Calculated properties

We ran r2SCAN on Zr2AuAg in Pmma and found that its volume is 19.9 Å³ per atom.
We ran HSE06 on SrLaAgZn in Pm, monoclinic (ordered Pm structure with 50% unlike-atom pairs) (remark: doubtful: it includes the strain energy of another functional's geometry) and found that its energy relative to the Amm2 order is 0.563 meV/atom.
We ran PET-OMat-S (machine-learned potential) on FeSi-type CoGe (-3.6% biaxial strain in (001), no Poisson relaxation) and found that its energy relative to the unstrained cell is 39.66 meV/atom and its mean in-plane stress, positive in tension is -15.91 GPa.
When Cs<sub>4</sub>Ag<sub>2</sub>PBi in Amm2, orthorhombic is calculated with LDA, the calculated smallest direct gap is 1.029 eV.
When C<sub>14</sub>H<sub>12</sub>N<sub>2</sub>S<sub>4</sub> in P-1, triclinic (pressure: 4 GPa) is calculated with HSE06+D3(BJ), the calculated smallest direct gap is 1.685 eV.
We ran HSE06 on La8AsP3Sb4 in I4/mmm and found that its shear modulus (Hill average) is 39.80 GPa, its Young's modulus (Hill average) is 98.77 GPa, its elastic constant C11 is 113.4 GPa, its elastic constant C12 is 56.18 GPa, its elastic constant C13 is 20.77 GPa and its elastic constant C33 is 149.3 GPa.
We ran PBEsol on Sr<sub>2</sub>Ru<sub>4</sub>CuSb<sub>3</sub> in P-4m2, tetragonal and found that its formation energy is -0.20 eV per atom.
We ran MACE-MPA-0 (machine-learned potential) on SiGe<sub>4</sub> in R-3m, rhombohedral (biaxial ε<sub>∥</sub> = +1%, (11-20) plane) and found that its energy relative to the unstrained cell is 2.231 meV/atom and its mean in-plane stress, positive in tension is 1.551 GPa.
We ran r2SCAN on CaIrIn<sub>2</sub> in Cmcm, orthorhombic and found that its lattice constant a is 4.255 Å, its lattice constant b is 10.52 Å, its lattice constant c is 8.032 Å, its density is 8.534 g/cm³ and its mean distance to the nearest neighbour is 2.820 Å.
We ran r2SCAN+D3(BJ) on TaNb2MoS8 in Pmm2 and found that its longest distance from S to its first shell of neighbours is 2.476 Å.
When body-centered tetragonal In (+3% uniaxial strain parallel to [001]) is calculated with SCAN, the calculated band gap is 0.00 eV. In the lab, unstrained In (I4/mmm) shows a band gap of 0 eV (a metal, no gap).
We ran r2SCAN+D3(BJ) on LaZn3O4 in Pm-3n and found that its volume is 12.4 Å³ per atom.
We ran PBEsol on fergusonite LuNbO4 in C2/c (+2% uniaxial strain along [010], other dimensions held) (remark: doubtful) and found that its electron effective mass is 1.57 electron masses.
We ran PBEsol on Y<sub>2</sub>ScNi<sub>9</sub> in R-3m, rhombohedral and found that its magnetic moment is 0.04 μB per atom.
When Nb<sub>3</sub>Cr in Immm, orthorhombic is calculated with SevenNet-l3i5 (machine-learned potential) (remark: doubtful: it relaxed to a cell whose proportions differ from the given one's by over 8%; without LO-TO splitting), the highest zone-center phonon is 232 cm⁻¹.
When NbPt3S8 in P-3m1 (+3.6% biaxial strain in the (0001) plane) is calculated with r2SCAN+rVV10, the calculated band gap is 0.00 eV.